monoclinic AlNbO4 in C2/m | r²SCAN | lattice thermal conductivity along a at 300 K by the Boltzmann equation in r2SCAN: 14.73 W/(m K) | lattice thermal conductivity along b at 300 K by the Boltzmann equation in r2SCAN: 21.16 W/(m K) | lattice thermal conductivity along c at 300 K by the Boltzmann equation in r2SCAN: 15.19 W/(m K) | free path beyond which half of the heat is carried at 300 K by the Boltzmann equation in r2SCAN: 76.0 nm | mean lattice thermal conductivity with one isotope of each element at 300 K by the Boltzmann equation in r2SCAN: 17.07 W/(m K) | share of the heat-carrying phonons' scattering that is by four-phonon collisions at 300 K by the Boltzmann equation in r2SCAN: 3.4 %; vs experiment: thermal conductivity 2 W/(m K) (polycrystal, 90.6% dense, 298 K, laser flash with DSC heat capacity)